DFT results

According to rigid-ion Morse (force field), ordered Sn0.25Ge0.25Si0.5O2 (No. 5) (-1.2% biaxial strain parallel to (100)) has a volume of 19 Å³/atom.

At the HSE06@PBE level, Ta2O5 (No. 55) shows a computed band gap of 4.8 eV. In experiments on Ta2O5 (phase not stated), the band gap is 4.2 eV (300 K).

At the DFT-PBE level, MgSnSTe (P4/mmm) (at 0.5 GPa) shows a lattice constant a of 4.122 Å, a lattice constant c of 6.077 Å, a density of 4.867 g/cm³, a mean distance to the nearest neighbour of 2.915 Å, a shortest distance from Mg to its first shell of neighbours of 2.915 Å and a longest distance from Mg to its first shell of neighbours of 3.039 Å.

At the PET-OMat-S (machine-learned potential) level, cubic SrTiO3 (+3% biaxial strain parallel to (001)) shows a volume of 13 Å³/atom. Measurements on unstrained SrTiO3 (Pm-3m) find a volume of 11.91 Å³/atom (diffraction).

According to DFT-PBE, orthorhombic Ni2Ge ((001)-plane biaxial strain: -2.25%, cell clamped out of plane) has a mean distance to the nearest neighbour of 2.358 Å, a shortest distance from Ni to its first shell of neighbours of 2.345 Å and a longest distance from Ni to its first shell of neighbours of 2.749 Å.

According to DFT-PBEsol, ordered Sn0.0625Si0.25Ge0.6875 (No. 6) (+1% biaxial strain parallel to (010)) has a volume of 23 Å³/atom.

According to DFT-PBEsol, Hf2NbTi3C6 (C2/m) (-1.2% biaxial strain in the (001) plane) has a density of states within about 0.4 eV of the Fermi level of 0.213 states/eV per atom.

At the PW91 level, a sheet of GaSe (+1% uniaxial strain along a shortest lattice vector, other dimensions held) shows an electron affinity of 4.2 eV.